We ran DFT-HSE06 on ZrVO$_4$F (C2/m) and found that its unit-cell edge length a is 9.004 Å, its b-axis length is 6.769 Å, its c lattice constant is 6.497 Å, its volumetric mass density is 3.985 g/cm3, its average nearest-neighbor distance is 1.800 Å and its angle between the a and c axes of the conventional cell is 108.6 degrees.
When Au substituting for Ni in Ti3Ni4Ge2Si2 (C2/m) (1 in 12) is calculated with DFT-r2SCAN, the computed E$_{LUMO}$ − E$_{HOMO}$ is 0.000 eV.
When Co$_2$Cu$_2$Ni (C2/m) is calculated with PBEsol+DMFT, the maximum PM-phase persistent d-shell moment is 1.211 μB, the largest instantaneous d-electron local moment is 1.708 μB and the quasiparticle mass renormalization is 3.388.
We ran DFT-PBEsol on a neutral Ta vacancy in HfTaC2 (R-3m) (28-atom cell) and found that its average DOS within approximately ±0.4 eV of the Fermi level is 0.242 states/eV per atom.
We ran PET-OMat-S (machine-learned potential) on InBP$_2$ (P3m1) and found that its frequency of the lowest Γ-point optical mode (negative values denote imaginary frequencies) is 75.48 cm-1.
When S on the Se site (S$_\text{Se}$) (next to 2 Pt and 1 Sn) in SnPtSe$_4$ (C2/m) (1 of 24 replaced) is calculated with r2SCAN+D3(BJ) (remark: doubtful: the reference from which the result counts may be unsound), the substitution energy is -0.09 eV.
We ran BEEF-vdW on a neutral Pt monovacancy (V$_\text{Pt}$) in MnPt$_2$Cu$_5$ (Pbam) (32-site supercell, all Δμ = 0 relative to the elemental phases) (remark: doubtful: it includes the strain energy of another functional's geometry) and found that its formation energy E$_f$ is 1.75 eV.
We ran r2SCAN+D3(BJ) on ordered Hf$_{0.75}$Ti$_{0.25}$Te$_2$ (R-3m) and found that its computed E$_g$ is 0.00 eV.
When the (10-10) face of PdNiSn (P-62m) (18.4 Å thick) is calculated with MACE-MPA-0 (machine-learned potential), the γ$_{surf}$ is 1.26 J/m^2.
We ran DFT-r2SCAN on Ti$_2$RuSi$_2$ (P4/mbm) and found that its unit-cell edge length a is 6.156 Å, its c lattice constant is 3.838 Å, its volumetric mass density is 5.776 g/cm3, its average nearest-neighbor distance is 2.454 Å and its average distance from Ti to its 15 nearest neighbors is 2.915 Å.
When Sr$_2$Au$_2$Al (Fdd2) is calculated with r2SCAN+rVV10, the average DOS within approximately ±0.4 eV of the Fermi level is 0.551 states/eV per atom.
When a (101) film of TaAu (about 12 Å thick ({111} on the underlying cubic axes)) is calculated with DFT (LDA), the average DOS within approximately ±0.2 eV of the Fermi level is 0.696 states/eV per atom.
We ran DFT-HSE06 on Ge substituting for Al (4-fold site) in CaAl2SiO6 (Cc) (1 in 8) and found that its unit-cell edge length a is 9.766 Å, its b-axis length is 8.656 Å, its c lattice constant is 5.265 Å, its mean dopant–neighbour distance over the 4 closest atoms is 1.850 Å and its ΔV$_{atom}$/V$_{atom}$ is 1.631 %.
When the (001) surface of Hf2O (Pnnm) (7.9 Å film) is calculated with DFT-HSE06, the computed E$_g$ is 0.00 eV.
When As on the Se site (As$_\text{Se}$) (3-fold site) in Bi$_2$Se$_3$O$_{10}$ (C2/c) (1 of 6 replaced) is calculated with AM05 (remark: doubtful: it includes the strain energy of another functional's geometry), the substitution energy is 0.02 eV.
We ran r2SCAN+rVV10+SOC on a 2D form of Hf$_2$Ti$_2$SnS$_{10}$ (C2/m) (2 monolayers) and found that its E$_{vac}$ − E$_{VBM}$ is 6.61 eV.
When the (110) surface of VW2Si6 (I4/mmm) (9.0 Å film) is calculated with DFT-HSE06, the average DOS within approximately ±0.2 eV of the Fermi level is 0.439 states/eV per atom.
We ran DFT-r2SCAN on a neutral Co monovacancy (V$_\text{Co}$) (6-fold site) in Zr$_4$Co$_7$Ge$_6$ (Im-3m) (34-site supercell, all Δμ = 0 relative to the elemental phases) and found that its formation energy E$_f$ is 1.88 eV.
We ran DFT-HSE06 on the (010) face of NiAgIn$_2$ (Imm2) (6.5 Å thick) (remark: doubtful: the cell's symmetry or starting geometry may have kept it from a lower structure) and found that its average DOS within approximately ±0.2 eV of the Fermi level is 0.271 states/eV per atom.
When a neutral Au vacancy (5-fold site) in Ca3Au4Zn7 (P-1) (28-atom cell, from the pure elements) is calculated with PET-MAD-S 1.6 (machine-learned potential), the formation energy E$_f$ is 1.99 eV.
We ran EAM (force field) on the (110) face of CoPtCu$_2$ (P4mm) (3.8 Å thick) and found that its γ$_{surf}$ is 2.18 J/m^2.
Experiment gives La2O3 (Ia-3) a volume of 18.62 Å³/atom (diffraction). When hexagonal La2O3 (P-3m1) is calculated with PET-MAD-S 1.6 (machine-learned potential), the mean atomic volume is 16.3 Å³/atom.
When a neutral O monovacancy (V$_\text{O}$) in Sc$_3$GaO (Pm-3m) (40-atom supercell) is calculated with DFT-HSE06, the average DOS within approximately ±0.4 eV of the Fermi level is 0.577 states/eV per atom.
When Na3Cu3P2Se4S4 (P1) is calculated with DFT-r2SCAN (remark: doubtful), the directionally averaged hole effective mass (harmonic mean) is 1.052 m0.
We ran DFT-r2SCAN on a neutral Ag vacancy (13-fold site) in TiAg2Cu3Al4 (Cm) (30-atom cell) and found that its average DOS within approximately ±0.4 eV of the Fermi level is 0.480 states/eV per atom.
When ordered Mg0.5Zn0.5Te0.125S0.125Se0.75 (Cm) is calculated with WC, the effective mass of electrons is 0.14 m0.
We ran DFT-HSE06 on the (001) face of Ca$_4$PdIn (C2/c) (11.2 Å thick) (remark: doubtful: it includes the strain energy of another functional's geometry) and found that its γ$_{surf}$ is 0.65 J/m^2.
When a neutral Pb monovacancy (V$_\text{Pb}$) in PbSnSe$_2$ (P-1) (32-atom supercell) is calculated with DFT-r2SCAN, the avg. 1NN radial relaxation around the defect (+ outward, − inward) is 0.091 Å and the largest displacement magnitude among host-lattice atoms is 0.184 Å.
We ran HSE06@PBE on a 2D form of SnZnSSe (R3m) (2 monolayers) and found that its computed E$_g$ is 1.90 eV.
When Nb on the Sc site (Nb$_\text{Sc}$) in Sc$_2$CoAl$_8$ (P4/mmm) (1 of 8 replaced) is calculated with optB86b-vdW (remark: doubtful: it includes the strain energy of another functional's geometry), the substitution energy is 0.74 eV.
We ran DFT-PBEsol on TiIrO$_4$ (I4$_1$md) and found that its frequency of the lowest Γ-point optical mode (negative values denote imaginary frequencies) is 118.6 cm-1.
When a (0001) thin film of VSn$_2$ (thickness ≈ 7 Å, Pb substituted for the outermost Sn) is calculated with TASK (remark: doubtful), the average DOS within approximately ±0.2 eV of the Fermi level is 0.447 states/eV per atom and the near-E$_F$ spin polarization is -20.16 %.